{"compound": "F6LuRb3(010) slab", "space_group": "C2/m", "system": "t_film = 13.1 Å", "method": "hybrid DFT (HSE06)", "surface energy σ [J m-2]": 0.24}
{"compound": "NiPSc", "space_group": "Pnma", "method": "DFT (r2SCAN)", "calculated energy band gap [eV]": 0.00}
{"compound": "Co3Ru2", "system": "(100) slab, film thickness ~11 Å, {211}-oriented with respect to the parent cubic axes, Ag in place of the outermost Ru", "method": "DFT-PBEsol", "remark": "doubtful", "mean distance to the closest neighbouring atom [Å]": 2.462, "thickness between the outermost atoms [Å]": 10.46, "dNN between a substituted site and the rest of the film [Å]": 2.662}
{"compound": "RuSeTe", "space_group": "P21/c", "system": "(100) surface, 12.3 Å film", "method": "MGGAC", "electron affinity [eV]": 4.02}
{"compound": "CuTiW(100) slab", "space_group": "P4/nmm", "system": "t_film = 6.3 Å", "method": "r2SCAN+D3(BJ)", "work function φ [eV]": 3.98}
{"compound": "CaNbPd6", "space_group": "P4/mmm", "system": "neutral calcium vacancy, 32 atoms per supercell, pure elements as reference", "method": "DFT-PBEsol", "remark": "doubtful", "formation enthalpy [eV]": 3.76}
{"compound": "CsLi2Sb", "space_group": "Pmmn", "system": "neutral Li vacancy, 32-atom cell", "method": "DFT (r2SCAN)", "average outward breathing displacement of the defect's nearest neighbours [Å]": -0.048, "largest atomic shift in the host crystal [Å]": 0.261}
{"compound": "AgBaBi", "space_group": "P4/nmm", "method": "SevenNet-0 (machine-learned potential)", "V/N [Å^3/atom]": 34.0, "measured": "AgBaBi (P63/mmc): volume 32.39 Å³/atom (diffraction)"}
{"compound": "MgSnF6 (magnesium hexafluorostannate)", "space_group": "R-3", "system": "(11-20)-oriented surface, t_film = 10.6 Å", "method": "DFT (r2SCAN)", "VBM depth below vacuum [eV]": 9.92}
{"compound": "BaBiLaNiO6", "space_group": "Cm", "method": "hybrid DFT (HSE06)", "calculated width of the largest electronic gap close to EF [eV]": 0.367, "calculated electronic gap between occupied and empty levels [eV]": 0.367}
{"compound": "C3N4Zr7", "space_group": "Cm", "method": "hybrid DFT (HSE06)", "DOS near EF (about ±0.4 eV) [states/eV per atom]": 0.192}
{"compound": "Pt9CuZn2", "space_group": "P4/mmm", "system": "neutral Pt vacancy (site 1 of 4), 48-atom cell, from the pure elements", "method": "r2SCAN+SOC", "remark": "doubtful: it includes the strain energy of another functional's geometry", "formation enthalpy [eV]": 1.50}
{"compound": "Al3IrRh2", "space_group": "P4/mmm", "system": "neutral antisite iridium on the aluminum sublattice (next to 8 Rh), cell size N_atoms = 24", "method": "DFT-PBEsol", "DOS near EF (about ±0.4 eV) [states/eV per atom]": 0.435}
{"compound": "CaInPdPt", "space_group": "F-43m", "method": "DFT (r2SCAN)", "formation enthalpy [eV atom⁻¹]": -0.73}
{"compound": "RbUCuS3", "space_group": "Cmcm", "method": "DFT-PBEsol", "lattice parameter a [Å]": 3.896, "cell length b [Å]": 14.48, "lattice parameter c [Å]": 10.11, "measured": "a = 3.989 Å (single crystal, 153 K, single-crystal X-ray diffraction, on the paper's own axes)"}
{"compound": "IrO5Ti2", "space_group": "C2/m", "system": "neutral titanium vacancy (site 2 of 2), 48 atoms per supercell, pure elements as reference", "method": "BEEF-vdW", "remark": "doubtful: it includes the strain energy of another functional's geometry", "formation enthalpy [eV]": 2.30}